Computed values

monoclinic ordered In0.25Al0.75As (Pm), on the lattice of InAl3P4 by PBE0@PBE => calculated smallest direct gap 2.825 eV
HfIrAs (F-43m), on the lattice of TiIrAs by DFT-LDA => calculated smallest direct gap 0.447 eV
rhombohedral In2ZnS4 by DFT-LDA => calculated smallest direct gap 0.203 eV [measured: band gap 2.99 eV (single crystal, 91 K, optical absorption)]
tetragonal TiAg2BeS4 (I-42m), -3% uniaxial strain along [100] by HSE => calculated smallest direct gap 2.224 eV, energy relative to the unstrained cell 2.240 meV/atom, uniaxial stress, positive in tension -1.135 GPa
orthorhombic ordered Ga0.8Al0.2P0.8As0.2 (Imm2) by HSE => calculated smallest direct gap 2.152 eV
tetragonal Y2O2Te (I4/mmm), +1.6% uniaxial strain along [100], other dimensions held by GLLB-SC => calculated smallest direct gap 3.349 eV
monoclinic AlCdCuS3 (Cm), -1% biaxial strain in the (001) plane by HSE => calculated smallest direct gap 1.965 eV, energy relative to the unstrained cell 1.255 meV/atom, mean in-plane stress, positive in tension -0.980 GPa
monoclinic AgNaO2 (C2/c) by AM05 => calculated smallest direct gap 1.622 eV
YVO4 (I41/a), on the lattice of ScVO4 by HSE03 => calculated smallest direct gap 4.165 eV [measured: unstrained YVO4 (I41/amd): band gap 3.78 eV (optical absorption)]
CsPS3 (Immm) by r²SCAN => calculated smallest direct gap 2.255 eV
hexagonal-diamond Ge (P6_3/mmc), +1.5% shear strain between [0001] and [11-20] by B1WC => calculated smallest direct gap 0.509 eV
Ga2Se2S (Cm), -4.5% biaxial strain in the (100) plane, other dimensions held by r2SCAN+D3(BJ) => calculated smallest direct gap 1.715 eV
orthorhombic ordered MgS0.5Se0.25Te0.25 (Amm2) by HSE => calculated smallest direct gap 2.532 eV, hole mass (harmonic mean over directions) 0.518 m_e
tetragonal Ga2InP3 (I-4m2), -1.2% biaxial strain in the (001) plane by DD-RSH-CAM => calculated smallest direct gap 2.053 eV
Cd2ZnSeTe2 (I-4m2), on the lattice of Hg2ZnSeTe2 by DFT-LDA => calculated smallest direct gap 0.534 eV
rhombohedral BiInTe2 (R3m) by B1WC => calculated smallest direct gap 0.859 eV
tetragonal Zn3S2Se (I-4m2), -1% biaxial strain in the (100) plane by HSE => calculated smallest direct gap 2.955 eV
monoclinic ordered CaCu2Te1.5Se0.5 (Cm), at 6 GPa by DFT-LDA => calculated smallest direct gap 0.663 eV
monoclinic NbYO4 (P2/c) by HSEsol+SOC => calculated smallest direct gap 5.295 eV [measured: NbYO4 (C2/c): optical gap 4.4 eV (at an unstated temperature, from Tauc plots of transmittance, on a single crystal)]
trigonal Bi4As2Se3 (P-3m1) by DFT-LDA => calculated smallest direct gap 0.287 eV
tetragonal In2Ba2O5 (P4/mmm), on the lattice of Ba2Sc2O5 by r2SCAN+rVV10 => calculated smallest direct gap 1.535 eV [measured: In2Ba2O5 (Ima2): optical gap 2.94 eV (at an unstated temperature, by diffuse reflectance spectroscopy, on a polycrystal)]
trigonal Lu2O2Se (P-3m1) by HSE => calculated smallest direct gap 3.112 eV
orthorhombic BaSi2 (Pnma) by CAM-B3LYP => calculated smallest direct gap 4.216 eV [measured: BaSi2 (Pnma): smallest direct gap 1.39 eV (film, 500 nm, 295 K, direct absorption edge from photocurrent spectrum)]
monoclinic In2Si2O7 (C2/m), -2.4% uniaxial strain along [010] by evGW0@r2SCAN => calculated smallest direct gap 5.758 eV